First-principles data

When silver dithionate [P2<sub>1</sub>/m, No. 11] is calculated with PBE+D3(BJ), the average volume per atom is 13 Å³ per atom.

We ran DFT-PBEsol on TaW2Mo [C2/m] (C2/m order with 44% unlike pairs) and found that its average volume per atom is 16 Å³ per atom.

We ran GFN1-xTB (tight binding) on ordered GaP<sub>0.5</sub>As<sub>0.5</sub> [Cm, No. 8] (ε<sub>biax</sub> = -2% in the (100) plane) and found that its average volume per atom is 23 Å³ per atom.

We ran GFN1-xTB (tight binding) on RuCo<sub>3</sub>Si<sub>8</sub> [Cmmm, No. 65] and found that its average volume per atom is 14 Å³ per atom.

When LaRu<sub>2</sub>BiO<sub>6</sub> [R32, No. 155] is calculated with DFT-PBEsol, the average volume per atom is 12 Å³ per atom.

We ran PET-OMat-S (machine-learned potential) on NiCu<sub>2</sub> [I4/mmm, No. 139] and found that its average volume per atom is 11 Å³ per atom.

When Pt<sub>2</sub>PdNiSi<sub>4</sub> [Pm, No. 6] (ε<sub>biax</sub> = +1.5% in the (001) plane) is calculated with DFT-PBEsol, the average volume per atom is 14 Å³ per atom.

We ran DFT-PBEsol on W<sub>4</sub>CoNi [R-3m, No. 166] and found that its average volume per atom is 15 Å³ per atom.

When MgZn<sub>4</sub>CdO<sub>6</sub> [P3m1, No. 156] (ε<sub>biax</sub> = +1.6% in the (0001) plane) is calculated with PET-OMAD-S+D3(BJ) (machine-learned potential), the average volume per atom is 12 Å³ per atom.

We ran DFT-r2SCAN on In4NPAs2 [P1] (Cm order with 54% unlike pairs) and found that its average volume per atom is 24 Å³ per atom.

When K2NiF4-type Sr<sub>2</sub>HfO<sub>4</sub> (ε<sub>biax</sub> = +1.6% in the (100) plane) is calculated with DFT-PBE, the average volume per atom is 16 Å³ per atom.

In the lab, unstrained V3Pb (Pm-3n) shows a volume of 15.04 Å³/atom (diffraction). When V<sub>3</sub>Pb [P6<sub>3</sub>/mmc, No. 194] (ε<sub>biax</sub> = -1% in the (0001) plane) is calculated with PET-OMat-S (machine-learned potential), the average volume per atom is 16 Å³ per atom.